Simulation summary

crystal, symmetry, case, functional, remark, result, experiment
InSiTe3, P-31m, -, DFT (r2SCAN), -, formation enthalpy -0.31 eV per atom, -
Ga2Au3Y, Imma, -, DFT (r2SCAN), -, magnetic moment per atom 0.00 μB per atom, -
ZnCu2SiTe3S, Cm, cobalt-for-silicon substitution (Co_Si), "the study of a defect (r²SCAN, along one configuration coordinate)", -, full width at half maximum of the defect emission at 300 K 0.14 eV, -
Sn2GaSb, I-42d, -, r²SCAN+rVV10, -, Wulff shape elongation 1; flatness of the Wulff polyhedron 1.02; Wulff-shape surface energy Σγ_hkl A_hkl/ΣA_hkl 0.65 J m⁻²; energy of formation of a 5 nm nanocrystal 0.145 eV per atom; sphericity of the equilibrium crystal shape 0.94; contribution of {001} to the surface area of the equilibrium crystal shape (ECS) 3.8 %, -
Cs2KSbCl6, Fm-3m, -, r²SCAN+rVV10, -, mean atomic volume 34.2 Å3/atom, -
zircon-type ZrSiO4, -, (1 0 0) surface plane, band alignment in G0W0 (on r²SCAN's bands), -, "G0W0 ionization potential 9.60 eV; EA (G0W0, most stable surface) 2.26 eV", -
GeNbSe6, P-1, -, r²SCAN+rVV10, -, sliding energy barrier 4.62 meV Å⁻²; sliding barrier ΔE_slide (larger value if there are two inequivalent gaps) 4.62 meV Å⁻², -
Sc6Mg2C, Fm-3m, -, DFT (r2SCAN), -, mean atomic volume 21.9 Å3/atom, -
Ni2SrGe, P6_3/mmc, -, DFT (r2SCAN), -, ρ 6.07 g/cm3; energy above the convex hull of competing phases -1 meV/atom; cohesive energy per atom 4.15 eV per atom; total density of states (TDOS) at E_F 0.55 per eV per atom, -
Zn8Ge8Te7SeO48, P312, -, r²SCANh, -, calculated E_g (with SOC) 3.74 eV; ρ 6.20 g/cm3; energy above the convex hull of competing phases 22 meV/atom, -
NaRbS, P4/nmm, -, hybrid DFT (HSE06), -, calculated minimum direct energy gap 3.45 eV, -
cubic barium fluoride, -, nonmagnetic calculation, DFT (r2SCAN), -, mean atomic volume 19.8 Å3/atom, BaF2 (Fm-3m): volume 19.86 Å³/atom (diffraction)
RuZr26O54, Fm-3m, -, DFT (r2SCAN), -, mean atomic volume 10.9 Å3/atom, -
UNi2Ge2, I4/mmm, -, r²SCAN+rVV10, -, ρ 10.44 g/cm3; energy above the convex hull of competing phases 15 meV/atom; cohesive energy per atom 5.31 eV per atom; total density of states (TDOS) at E_F 0.55 per eV per atom, -
Ni2V4N, Fd-3m, -, DFT (r2SCAN), -, bulk modulus B_0 232 GPa, -
AuNb6Ta, Pm-3, -, DFT (r2SCAN), -, magnetic moment per atom 0.00 μB per atom, -
MoCa3O6, R-3, (11-20) surface plane, DFT (r2SCAN), may be polar, γ_surf 1.81 J m⁻², -
AgRh3Mg4, R-3m, -, r²SCAN+rVV10, -, mean atomic volume 15.2 Å3/atom, -
HgCu2GeTe2S2, Fmm2, -, DFT (r2SCAN), -, mean atomic volume 24.1 Å3/atom, -
Zn7RuSm16Sb32, I-42m, -, r²SCAN+rVV10, -, bulk modulus B_0 68 GPa, -
ZrOTe, P4/nmm, -, hybrid DFT (HSE06), -, calculated band gap 1.36 eV, -
PKU-5 (Al4B6O15), -, -, DFT (r2SCAN), -, mean atomic volume 9.8 Å3/atom, -
NaNbS6, Cc, "neutral S vacancy, S-rich", DFT (r2SCAN), -, E_form 0.47 eV, -
LiCoAs, P4/nmm, -, r²SCAN+rVV10, -, ρ 5.64 g/cm3; energy above the convex hull of competing phases 9 meV/atom; cohesive energy per atom 3.68 eV per atom; total density of states (TDOS) at E_F 0.59 per eV per atom, -
kutnohorite CaMnC2O6, -, -, r²SCAN+rVV10, -, magnetic moment per atom 0.00 μB per atom, -
Fe4MnB2P, I4/mcm, -, DFT (r2SCAN), -, lowest formation energy of an A_B + B_A antisite defect pair -0.15 eV, -
Zn4Ag, P2_1/m, -, DFT (r2SCAN), -, formation enthalpy -0.03 eV per atom, -
CaTiB2O6, R-3, -, hybrid DFT (HSE06), -, calculated minimum direct energy gap 4.91 eV, -
Sr2SBr2, P-3m1, -, r²SCAN+rVV10, -, mean atomic volume 32.3 Å3/atom, -
Sr5CuNb36O96, P1, -, DFT (r2SCAN), the magnetic order is undecided, maximum local magnetic moment 0.63 μ_B; saturation magnetization 0.01 T, -
YRbO2, R-3m, -, r²SCAN+rVV10, -, mean atomic volume 16.9 Å3/atom, -
Fe5Nd3O12, Ia-3d, (1 0 0) surface plane, r²SCAN+U, may be polar, γ_surf 1.37 J m⁻², -